crystal & space group & lab value & functional & atomic volume [Å³ per atom] \\
\hline
LaO₃ & Cmcm & - & r²SCAN+rVV10 & 13.2 \\
MnLiPO₄ & Cc & MnLiPO4 (Pnma): volume 10.81 Å³/atom (diffraction) & r²SCAN+U & 12.6 \\